Computed values

When CdPbH4 (P4/mmm) is calculated with PBE, the mean atomic volume is 12.6 Å3/atom.

We ran PET-OMAD-S (machine-learned potential) on PbGe2 (P-3m1) and found that its frequency of the lowest Γ-point optical mode (negative values denote imaginary frequencies) is 25.27 cm⁻¹.

We ran PET-MAD-S 1.6 (machine-learned potential) on HfSi2C3 (P63mc) and found that its mean atomic volume is 12.1 Å3/atom.

We ran rev-vdW-DF2 on NbTi (R-3m) (remark: doubtful: it includes the strain energy of another functional's geometry) and found that its configurational energy (Cmmm ordering taken as zero) is 8.699 meV/atom.

When ordered Ga0.25Al0.75As (Amm2) is calculated with r2SCAN+D3(BJ)-ATM, the static dielectric constant ε_0 is 10.9.

When Co2SrSi2O7 (Pmn2_1) is calculated with PBE+U, the mean atomic volume is 13.7 Å3/atom.

When NbW (Pm-3m) (at 12 GPa) is calculated with optB88-vdW, the mean atomic volume is 16.2 Å3/atom.

When GaLiO2 (P4mm) is calculated with optB86b-vdW+U (remark: doubtful), the average DOS within approximately ±0.2 eV of the Fermi level is 0.024 states/eV per atom.

When Pb2SbTaO6 (Fm-3m) is calculated with PBE, the mean atomic volume is 15.3 Å3/atom.

We ran MACE-MPA-0 (machine-learned potential) on FeLa2SiO6 (P4/mmm) and found that its frequency of the lowest Γ-point optical mode (negative values denote imaginary frequencies) is -219.4 cm⁻¹.

We ran PET-OMat-S (machine-learned potential) on SnO (R-3m) (constrained to the NiO lattice) and found that its second-order elastic constant C11 is 86.41 GPa, its second-order elastic constant C12 is 389.5 GPa, its second-order elastic constant C13 is 664.1 GPa, its second-order elastic constant C33 is -185.2 GPa and its second-order elastic constant C44 is 120.8 GPa.

We ran LDA on CuTi (R-3m) and found that its frequency of the lowest Γ-point optical mode (negative values denote imaginary frequencies) is 112.5 cm⁻¹.

When zinc blende AlP (+1.6% strain along the [110] axis, no transverse cell relaxation) is calculated with GW (G0W0@PBE), the calculated lowest direct band-gap energy E_dir is 3.924 eV. In experiments on unstrained AlP (F-43m), the smallest direct gap is 3.62 eV (experimental value from Madelung's handbook).

We ran HSE06@PBE on high quartz (SiO2) (+1.5% strain along the [1-100] axis, no transverse cell relaxation) and found that its calculated band gap is 7.46 eV. When unstrained SiO2 (phase not stated) is measured, the band gap is 9.0 eV (indirect).

When TaSiC2 (P63mc) is calculated with PET-OMAD-S (machine-learned potential), the enthalpy of formation is 0.07 eV/atom.

When CuGd2O4 (I4/mmm) is calculated with PBE (remark: doubtful), the average DOS within approximately ±0.2 eV of the Fermi level is 0.109 states/eV per atom and the spin polarization near the Fermi level is 8.87 %.

When GaAl5N5P (P3m1) is calculated with PBE, the average DOS within approximately ±0.4 eV of the Fermi level is 0.088 states/eV per atom.

When 1T-SnSe2 (-2% [1-100] uniaxial strain) is calculated with PBE+D3(BJ), the ΔE vs. the undeformed cell is 2.935 meV/atom and the tension-positive uniaxial stress is -1.838 GPa.

When Al7YN8 (P4/mmm) (under 1.5 GPa) is calculated with r2SCAN, the calculated lowest direct band-gap energy E_dir is 0.861 eV.

When Sn7Si (P3m1) (+1.5% biaxial strain in the (10-10) plane, other dimensions held) is calculated with r2SCAN, the avg. NN distance r_NN is 2.768 Å, the min. Sn–1NN distance is 2.631 Å and the largest Sn–ligand distance in the first coordination shell is 2.899 Å.

When TiSi4C5 (R3m) is calculated with LDA, the electron band mass is 1.07 m₀.

When SnHfSr2O6 (P4/m) (+0.8% [100] uniaxial strain) is calculated with PBE, the m_h* (harmonic average over directions) is 1.192 m₀, the ΔE vs. the undeformed cell is 0.514 meV/atom and the tension-positive uniaxial stress is 1.583 GPa.

We ran MACE-MPA-0 (machine-learned potential) on TaYO4 (P-4m2) (under 4 GPa) and found that its mean atomic volume is 11.4 Å3/atom. In experiments on TaYO4 (P2/c) at ambient pressure, the volume is 12.21 Å³/atom (diffraction).

We ran PBE on ordered Ga0.25Al0.75N (Pm) (Pm configuration, 42% heteroatomic pairs) and found that its mean atomic volume is 10.9 Å3/atom.